GW (G0W0 from PBEsol) predicts that rhombohedral CdSiO3 (R-3c, no. 167) has a calculated direct band gap of 4.015 eV. Measurements on CdSiO3 (P21/c) find a band gap of 5.1 eV (powder, 10 K, synchrotron UV-VUV luminescence excitation edge).